Calculated properties

MnFe2Si (Fm-3m, no. 225) was studied in RPBE, where its lattice constant a equals 5.633 Å. In experiments on MnFe2Si (Fm-3m), a = 5.685 Å (polycrystal, 295 K, X-ray diffraction).

Within HSE06+D3, rock-salt europium monotelluride (Fm-3m, no. 225) is found to have an ε_inf of 7.13. In the lab, it shows an electronic permittivity of 5.75.

Within r2SCAN+rVV10, La5Si3 (I4/mcm, no. 140) is found to have a local spin moment on La of 0.34 μB.

Within r²SCAN, Ni2Sc (Fd-3m, no. 227) is found to have a formation enthalpy of -0.5 eV atom⁻¹. As measured, it has a formation enthalpy of -129 kJ/mol (give or take 0.024, by direct synthesis calorimetry).